Computed values

| Crystal | Symmetry | System | lab value | Functional | Result |
|---|---|---|---|---|---|
| Sr2CdGeO5 | Pmm2 | - | - | r²SCAN | average volume per atom 15.4 Å³ per atom |
| VW3S7Se | P3m1 | -1.2% (0001) biaxial strain | - | PBE+D3(BJ) | electronic DOS in a window of about ±0.4 eV centered on the Fermi energy 0.189 states/eV per atom; spin polarization near the Fermi level -18.33 %; largest single-site spin moment (m_max) 0.621 Bohr magnetons; strain energy 4.684 meV/atom; average in-plane stress (σxx + σyy)/2 (tensile > 0) -3.484 GPa |
| ZrTa5N6 (zirconium tantalum nitride) | C2/m | - | - | PBEsol | ΔHf -1.22 eV per atom |
| FeNbSe4 (iron niobium selenide) | P2/m | P = 1 GPa | - | PBEsol | electronic DOS in a window of about ±0.2 eV centered on the Fermi energy 0.642 states/eV per atom; largest single-site spin moment (m_max) 0.000 Bohr magnetons |
| SrCo2P2 (strontium cobalt phosphide) | I4/mmm | - | - | LDA | electronic DOS in a window of about ±0.2 eV centered on the Fermi energy 0.917 states/eV per atom; spin polarization near the Fermi level 6.99 %; largest single-site spin moment (m_max) 0.086 Bohr magnetons |
| SnV2SiH2 | Pmm2 | - | - | PET-OMat-S (machine-learned potential) | minimum optical phonon frequency ω_min at the Γ point (imaginary modes negative) -236.7 cm^-1 |
| α-SnO | P4/nmm | +2% biaxial strain in the (001) plane | - | vdW-DF | strain energy 6.482 meV/atom; average in-plane stress (σxx + σyy)/2 (tensile > 0) 2.362 GPa |
| MnTl2GeTe4 | I-42m | - | - | PBEsol | largest single-site spin moment (m_max) 3.945 Bohr magnetons |
| cubic KCdF3 | Pm-3m | at 6 GPa | KCdF3 (Pnma) at ambient pressure: volume 16.13 Å³/atom (diffraction) | SevenNet-l3i5+D3(BJ) (machine-learned potential) | average volume per atom 16.1 Å³ per atom |
| Fe-Co-Ni compound FeCo2Ni | Cmmm | -1.5% (001) biaxial strain | - | EAM (force field) | average volume per atom 11.0 Å³ per atom |
| LiMnO2 | P-1 | - | - | PBE+U | net magnetic moment μ 0.00 Bohr magnetons per atom |
| ScInN2 (scandium indium nitride) | P4/mmm | +2.4% uniaxial strain parallel to [110] | - | PET-OMat-S (machine-learned potential) | minimum optical phonon frequency ω_min at the Γ point (imaginary modes negative) 59.93 cm^-1 |